Formula  Space group  Method  Atomic volume [A^3/atom]  observed
zinc-blende CdS  F-43m  LDA  24.1  volume 24.81 Å³/atom (diffraction)
InAlPSb  P3m1, #156  SevenNet-0 (machine-learned potential)  27.4  -
ordered Sn<sub>0.5</sub>Ge<sub>0.5</sub>O<sub>2</sub>  Pmmm, #47  SCAN  10.8  -
ScGaTa<sub>2</sub>O<sub>8</sub>  Cm, #8  revPBE  13.4  -
TaWSe4  C2/m  PBE+D3(BJ)  20.5  -
W<sub>2</sub>Mo<sub>5</sub>  R-3m, #166  GGA-PBEsol  15.4  -
ordered In<sub>0.5</sub>Al<sub>0.5</sub>N  Pmn2<sub>1</sub>, #31  GGA-PBE  13.1  -
Al<sub>3</sub>PSb<sub>2</sub>  Cm, #8  PET-OMAD-S (machine-learned potential)  25.8  -
Y<sub>4</sub>BiSbS<sub>3</sub>  P-6m2, #187  PET-OMat-S (machine-learned potential)  28.3  -
Hf2CrN3  P-3m1  GGA-PBE  10.7  -
BN  F-43m  r²SCAN  5.9  volume 5.91 Å³/atom (diffraction)
InGaN2  P-4m2  RPBE  14.4  -
Y<sub>2</sub>In<sub>2</sub>Al<sub>3</sub>GaO<sub>12</sub>  R3, #146  GGA-PBEsol  11.0  -
α-SnO  -  rev-vdW-DF2  17.9  volume 17.46 Å³/atom (diffraction)
Al<sub>2</sub>GaInP<sub>3</sub>N  Pm  GGA-PBE  19.4  -
Bi<sub>4</sub>Sb<sub>4</sub>S<sub>6</sub>Te<sub>5</sub>Se  Pm, #6  PBE+D3(BJ)  27.9  -
Sn<sub>3</sub>SSe<sub>5</sub>  R3, #146  PET-OMat-S+D3(BJ) (machine-learned potential)  25.3  -
MgMn<sub>6</sub>Sn<sub>6</sub>  P6/mmm, #191  GGA-PBEsol  16.8  -
cotunnite-type BaCl<sub>2</sub>  -  r²SCAN  29.5  volume 29.24 Å³/atom (diffraction)
BaHfO<sub>2</sub>  R3m, #160  MACE-MPA-0 (machine-learned potential)  20.0  -
TiIrSi<sub>2</sub>  Pmc2<sub>1</sub>, #26  GGA-PBEsol  14.0  -
ScNbO<sub>4</sub>  I4<sub>1</sub>/a, #88  MACE-MPA-0 (machine-learned potential)  11.4  -
RuIrSi<sub>4</sub>  R-3m, #166  GGA-PBEsol  15.0  -
SrHfZnCd<sub>3</sub>Sb<sub>4</sub>  Pm, #6  GGA-PBEsol  25.5  -